With GFN1-xTB (tight binding), we obtain for ZrSe2 (zirconium diselenide) (Pca2_1, no. 29) a volume of 22.9 Å³/atom.

With DFT (PBEsol), we obtain for ordered Hg0.2Zn0.8S (R3m, no. 160) a volume of 20.4 Å³/atom.

Calculations on ordered Hf0.5Zr0.5O2 (P2_1, no. 4) with DFT (PBEsol) yield a volume of 11.1 Å³/atom.

Calculations on BaSrHf2O6 (P4/mmm, no. 123) (+1% strain applied along the [001] axis) with DFT (PBEsol) yield a volume of 14.2 Å³/atom.

With DFT (PBEsol), we obtain for AgLaNCl (R3m, no. 160) (ε_biax = +2% in the (0001) plane) a volume of 20.1 Å³/atom.

Calculations on Cs (Im-3m) (+3% biaxial strain in the (111) plane) with PBE+SOC yield a volume of 85.9 Å³/atom. Experiment gives unstrained Cs (Im-3m) a volume of 111.66 Å³/atom (78 K, diffraction).

With PET-MAD-S 1.6 (machine-learned potential), we obtain for ZrTi5 (P-6m2, no. 187) (+2% strain applied along the [11-20] axis) a volume of 18.6 Å³/atom.

Calculations on Sr2HfNbO6 (P4/mmm, no. 123) (at p = 9 GPa) with r2SCAN meta-GGA yield a volume of 13.0 Å³/atom.

Calculations on ordered Cd0.5Zn0.5O (P-4m2, no. 115) with WC yield a volume of 13.9 Å³/atom.

Calculations on ordered Hf0.4Ti0.6N (I4/mmm, no. 139) with r2SCAN meta-GGA yield a volume of 10.4 Å³/atom.

With PBE+U, we obtain for KNaNiF5 (C2/m) a volume of 14.0 Å³/atom.

Calculations on ZrTi2TaSi8 (Pmm2) with DFT (PBEsol) yield a volume of 14.7 Å³/atom.

Calculations on CsLaZr2O6 (Amm2, no. 38) (-3% strain applied along the [010] axis) with DFT (PBE) yield a volume of 14.7 Å³/atom.

With r2SCAN+rVV10, we obtain for Pb2Zr2N3F3 (Pmmm, no. 47) (at p = 5 GPa) a volume of 14.4 Å³/atom.

With MACE-MPA-0 (machine-learned potential), we obtain for GaAlO3 (R3m, no. 160) a volume of 9.8 Å³/atom.

Calculations on Ge2SnSiO8 (Immm, no. 71) with DFT (PBEsol) yield a volume of 9.7 Å³/atom.